Simulation summary

We ran a Pourbaix diagram (r2SCAN, with tabulated energies of ions and oxides) on YZrRu2 (space group P4/mmm) (pH: 0) and found that its Pourbaix decomposition energy at pH 0 and 0.3 V is 3.32 eV/atom, its atomic fraction lost to dissolution or gas evolution at pH 0 and 0.3 V (excluding O and H) is 25 % and its volume ratio of oxygen-containing solid products to the parent phase at pH 0 and 0.3 V is 0.5.

When Zr7N8 (space group P-1) (pH: 0) is calculated with a Pourbaix diagram (r2SCAN, with tabulated energies of ions and oxides), the Pourbaix decomposition energy at pH 0 and 0.3 V is 1.86 eV/atom, the atomic fraction lost to dissolution or gas evolution at pH 0 and 0.3 V (excluding O and H) is 53 % and the volume ratio of oxygen-containing solid products to the parent phase at pH 0 and 0.3 V is 1.3.